Simulation summary

Formula	Symmetry	Case	measured	Functional	Result
ZnCdHg2S2Te2	P3m1	-1% biaxial strain in the (0001) plane	-	PET-OMat-S (machine-learned potential)	E(ε) − E(0) 1.398 meV per atom; ⟨σ∥⟩ (tension positive) -0.751 GPa
B20 NiSi	P213	-	bulk modulus 161 GPa (powder, diamond anvil cell XRD at room temperature)	PET-OMat-S (machine-learned potential)	bulk modulus K 180 GPa